Calculated properties

According to rev-vdW-DF2, InBN₂ (P6̄m2) has a V/N of 14 A^3/atom.

According to SevenNet-0 (machine-learned potential), Cr2Se3 (R-3) (+1.5% uniaxial strain along [0001]) has an E(ε) − E(0) of 0.805 meV per atom and a uniaxial tensile stress (negative in compression) of 0.850 GPa.

According to LDA, Sc4Ga3AlN8 (P3m1) (remark: doubtful: it includes the strain energy of another functional's geometry) has a ΔEf of -1.5 eV/atom.

According to PET-OMAD-S (machine-learned potential), AlInSc₂N₄ (P2/m) (-2% biaxial strain in the (010) plane) has an E(ε) − E(0) of 12.22 meV per atom and a direction-averaged in-plane stress σip (positive for tension) of -9.290 GPa.

According to PET-OMat-S (machine-learned potential), AgNiCo₂ (I4/mmm) (remark: without LO-TO splitting) has a top zone-centre optical mode of 245 cm-1.

According to PET-OMAD-S (machine-learned potential), TaInBa₂O₆ (P4/mmm) (remark: without LO-TO splitting) has a top zone-centre optical mode of 740 cm-1.

At the PW91 level, HfTiGe2 (Cmmm) (+2.25% biaxial strain in the (100) plane) shows a calculated energy gap of 0.0 eV.

At the PET-OMat-S (machine-learned potential) level, Pb3S2Se (C2/m) (+3% shear strain between [001] and [010]) shows an E(ε) − E(0) of 1.147 meV per atom and a τ of 0.446 GPa.

According to PBE+U, Gd6Hf3W4Fe (P63/mmc) has a calculated k-mesh bandgap (can be wider than the actual bandgap, values under 0.1 eV given as 0) of 0.00 eV.

At the GGA-PBE level, AlScMgO₄ (R3m) (+1.5% biaxial strain in the (0001) plane) shows a perpendicular strain ε⊥ along the (0001) normal of -1.274 %.

At the GGA-PBEsol level, AlGaPSb (P222₁) shows an energy per atom referenced to the Pmm2 atomic arrangement of -0.385 meV per atom.

According to rev-vdW-DF2, CuGeO₂ (C2/m) (at 3 GPa) has a lattice parameter a of 4.559 Å, a unit-cell parameter b of 4.096 Å, a lattice constant c of 9.301 Å, a volumetric mass density of 6.455 g/cm^3, a nearest-neighbor distance averaged over all atoms of 1.999 Å and a mean distance d_avg of the 5 nearest atoms from the Cu site of 2.142 Å.

At the HSE06 level, CdCl2-type NiCl₂ (+2% biaxial strain in the (0001) plane) shows a calculated energy gap of 4.1 eV. As measured, unstrained NiCl2 (R-3m) has a band gap of 4.7 eV (single crystal, 100 K, photoconductivity).

According to GGA-PBEsol, bcc Cr has a density of states N(E) averaged over approximately EF ± 0.2 eV of 0.687 states/eV per atom, an average Fermi velocity of 5.354 10⁵ m/s, a G_VRH of 134.2 GPa, a Young's modulus E in the Hill approximation of 347.6 GPa, a C11 of 533.7 GPa and a C12 of 156.4 GPa. When it is measured, the shear modulus is 115.5 GPa (293 K), the Young's modulus is 279.1 GPa (293 K), the C11 is 347 GPa and the C12 is 67.8 GPa (single crystal, 300 K).

According to SCAN, SnRuPb₂O₆ (P4/mmm) (remark: doubtful: a missing or small moment may come from starting with too little spin, or none) has a density of states N(E) averaged over approximately EF ± 0.2 eV of 0.488 states/eV per atom and a maximum site-projected spin moment of 0.000 μ_B.

At the LDA level, Li₂PCl₅ (I4/m) shows a volumetric mass density of 2.408 g/cm^3, a nearest-neighbor distance averaged over all atoms of 2.317 Å, a lattice parameter a of 7.775 Å, a lattice constant c of 5.066 Å and a mean distance d_avg of the 6 nearest atoms from the P site of 2.420 Å.

According to LDA, TiHfS₄ (P3̄m1) has a V/N of 19 A^3/atom.

At the GGA-PBE level, SnGe₂Te₃ (P3̄m1) (-1% biaxial strain in the (0001) plane) shows an E(ε) − E(0) of 1.529 meV per atom and a direction-averaged in-plane stress σip (positive for tension) of -0.846 GPa.

At the MACE-MPA-0 (machine-learned potential) level, TiZrBa₂O₆ (P4/mmm) (started as P4mm) shows a ΔEf of -3.3 eV/atom.

According to LDA, Zr₅Hf₃N₈ (P3m1) has a ΔEf of -2.2 eV/atom.

At the rev-vdW-DF2 level, WTaSe₃Te (P3m1) (+1% uniaxial strain along [1-100]) shows a lattice parameter a of 3.450 Å, a lattice constant c of 13.27 Å, a volumetric mass density of 8.911 g/cm^3, a nearest-neighbor distance averaged over all atoms of 2.609 Å, a shortest Se–neighbor distance in the first coordination shell of 2.571 Å and a largest Se–ligand distance in the first coordination shell of 2.589 Å.

At the PBE+U level, Ta₂CoRbO₇ (Pmma) shows a maximum site-projected spin moment of 1.870 μ_B.

At the PET-OMat-S (machine-learned potential) level, InBNP (P-6m2) (remark: doubtful: it includes the strain energy of another functional's geometry) shows a ΔEf of 1.9 eV/atom.

According to PET-OMAD-S (machine-learned potential), InGa₂SbBi₂ (P3m1) has a bulk elastic modulus of 40 GPa.

According to GGA-PBE, Si₂GeSn (R3m) (-0.5% uniaxial strain along [11-20]) has a lattice parameter a of 4.110 Å, a lattice constant c of 20.34 Å, a volumetric mass density of 4.156 g/cm^3, a nearest-neighbor distance averaged over all atoms of 2.471 Å, a shortest Ge–neighbor distance in the first coordination shell of 2.414 Å and a largest Ge–ligand distance in the first coordination shell of 2.589 Å.

At the PBEsol+SOC level, a sheet of NbInS₃ (-0.75% biaxial strain in its plane) (remark: doubtful) shows a vacuum work function of 4.3 eV.

According to r2SCAN+D3(BJ), AlGaInAs₃ (P3m1) has a V/N of 24 A^3/atom.

At the PET-OMat-S (machine-learned potential) level, NiPtW₂ (Pmmm) shows a bulk elastic modulus of 257 GPa.

At the SevenNet-l3i5 (machine-learned potential) level, Sr3ZrRuO7 (I4mm) shows a ΔEf of -2.5 eV/atom.

At the GGA-PBEsol level, Zn₅MnTe₆ (P3m1) shows a maximum site-projected spin moment of 4.161 μ_B.

At the rigid-ion Morse (force field) level, SnGeSi₂O₈ (Imm2) (+0.5% uniaxial strain along [010]) shows a V/N of 10 A^3/atom.

According to CHGNet 0.3.0 (machine-learned potential), a sheet of GeSb₂Se₂Te₂ (+2.4% biaxial strain in its plane) has an E(ε) − E(0) of 3.136 meV per atom and an average in-plane stress (tensile positive) of 0.937 N/m.